Computed values

SnSi35C36 [P3m1]
functional: HSE06+D3
calculated band gap including spin-orbit coupling: 3.10 eV
density ρ: 3.47 g cm⁻³
E_compound − E_competing phases: 35 meV/atom

Fe2Al2N [P-4m2], (102) surface
functional: r²SCAN
γ_surf: 1.6 J/m2

RuLaGe (001) surface [No. 139]
functional: r²SCAN
work function Φ: 2.4 eV

Ba2GeSiBN [No. 44]
functional: r2SCAN+rVV10
⟨γ⟩_Wulff: 0.37 J/m2
relative area of the most exposed facet family in the Wulff construction: 73 %
flatness of the minimum-surface-energy crystal shape: 4.72
elongation of the crystal's equilibrium form: 1.28
sphericity Ψ of the equilibrium particle shape: 0.59
formation energy at a particle size of 5 nm: -0.756 eV per atom

Pd5Pb3 [C2/c]
functional: r²SCAN
shear modulus G: 30 GPa
Young's modulus: 82 GPa

Ca3CsSiAs [No. 113]
functional: r²SCAN
elongation of the crystal's equilibrium form: 1
flatness of the minimum-surface-energy crystal shape: 4.04
relative area of the most exposed facet family in the Wulff construction: 61 %
⟨γ⟩_Wulff: 0.30 J/m2
formation energy at a particle size of 5 nm: -0.643 eV per atom

Mo3SnO8 [No. 156]
functional: HSE06
ΔH_f: -1.9 eV per atom

Fe3Sb [No. 194]
functional: r²SCAN
site magnetic moment (max.): 2.78 μ_B
magnetic polarization J: 1.65 T
spin polarization ratio at the Fermi energy (absolute value): 34 %
magnetic energy difference ΔE = E_other − E_FM (lowest-energy other order): 45 meV per magnetic atom

chalcopyrite SnBeAs2
functional: r2SCAN+rVV10
calculated E_g: 0.9 eV

Ru2BiO6 (0001) surface [No. 162]
functional: r2SCAN+rVV10
remark: may be polar
γ_surf: 1.0 J/m2

Mo3S4 [R-3], (10-11) surface
functional: r²SCAN
r2SCAN molecular adsorption energy of H2O: -0.97 eV

ZrMgN2 [No. 156]
functional: r²SCAN
ΔH_f: -1.5 eV per atom

Al3Au2O6 [No. 189]
functional: r²SCAN
density ρ: 7.41 g cm⁻³
E_compound − E_competing phases: 92 meV/atom
cohesive energy per atom: 5.35 eV per atom
density of states at the Fermi level: 0.27 per eV per atom

Hg6Zr13N8 (0001) surface [No. 164]
functional: r²SCAN
r2SCAN molecular adsorption energy of H2O: -0.27 eV

IrSrF6 [No. 148]
functional: r2SCAN+rVV10
remark: the magnetic order is undecided
total magnetic moment per atom: 0.1 μB/atom

Mo31SiO47N [No. 1]
functional: r2SCAN+U
site magnetic moment (max.): 1.73 μ_B
magnetic polarization J: 0.04 T
magnetic energy difference ΔE = E_other − E_FM (lowest-energy other order): -216 meV per magnetic atom

Al3Pt2Er (10-11) surface [No. 191]
functional: r²SCAN
γ_surf: 1.7 J/m2

NaSr4GeSe4 [P-4]
functional: r2SCANh
calculated minimum direct energy gap: 1.88 eV
calculated band gap including spin-orbit coupling: 1.40 eV
density ρ: 4.21 g cm⁻³
E_compound − E_competing phases: 53 meV/atom

PtBiTe [No. 29]
functional: r²SCAN
shear modulus G: 37 GPa
Young's modulus: 98 GPa

Fe2LaSi2 [No. 139]
functional: r²SCAN
magnetic polarization J: 0.00 T
spin polarization ratio at the Fermi energy (absolute value): 0.00 %

MoTa3PtBi11O28 [No. 1]
functional: r²SCAN
total magnetic moment per atom: 0.0 μB/atom

Ga2S3 [P21]
functional: r2SCAN+rVV10
bulk modulus: 29 GPa
expt.: Ga2S3 (Cc): bulk modulus = 47 GPa (powder, high-pressure X-ray diffraction)

Al7Au24La16K [No. 8]
functional: r²SCAN
volume per atom: 24 Å³/atom

Ga2Ca3Te2O12 (100) surface [No. 122]
functional: r²SCAN
remark: may be polar
γ_surf: 1.1 J/m2